Simulation summary

Calculations on HfSi4C5 in P3m1 with PET-MAD-S 1.6 (machine-learned potential) yield a mean atomic volume of 11.4 Å³/atom.
With DFT-PBE, we obtain for tetragonal Ba3TaTi2O9 in P4/mmm (under uniaxial strain of +1.5% in the [110] direction) a mean atomic volume of 13.6 Å³/atom.
With MEAM (force field), we obtain for rhombohedral CoAl in R-3m (biaxially strained by +1% in the (0001) plane) (remark: doubtful: it relaxed to a cell whose proportions differ from the given one's by over 8%) a mean atomic volume of 13.3 Å³/atom.
Calculations on tetragonal Li6Se2ClI in P4/mmm with PBE+D3(BJ) yield a mean atomic volume of 21.5 Å³/atom.
Calculations on hexagonal W3Mn3Pt2 in P-6m2 (biaxially strained by +1.5% in the (11-20) plane) with PET-OMat-S (machine-learned potential) yield a mean atomic volume of 14.2 Å³/atom.
With RPBE, we obtain for trigonal ZrNb2V3N6 in P3m1 (under uniaxial strain of -1% in the [0001] direction) a mean atomic volume of 10.1 Å³/atom.
With PET-OMat-S (machine-learned potential), we obtain for orthorhombic OsB2 in Pmmn a mean atomic volume of 9.3 Å³/atom. In the lab, OsB2 (Pmmn) shows a volume of 9.18 Å³/atom (diffraction).
Calculations on beta-quartz SiO2 with PET-OMat-S (machine-learned potential) yield a mean atomic volume of 14.0 Å³/atom. Experimentally, it has a volume of 13.23 Å³/atom (diffraction).
Calculations on GeSi2N4 in Pm (-1.5% biaxial strain in the (001) plane) with DFT-PBEsol yield a mean atomic volume of 10.9 Å³/atom.
With PET-OMAD-S (machine-learned potential), we obtain for rhombohedral GaAl3O6 in R-3 a mean atomic volume of 8.9 Å³/atom.
With DFT-PBE, we obtain for BaPbZrNbO6 in P4mm a mean atomic volume of 14.4 Å³/atom.
With DFT-PBEsol, we obtain for IrCo3 in Pmm2 a mean atomic volume of 11.5 Å³/atom.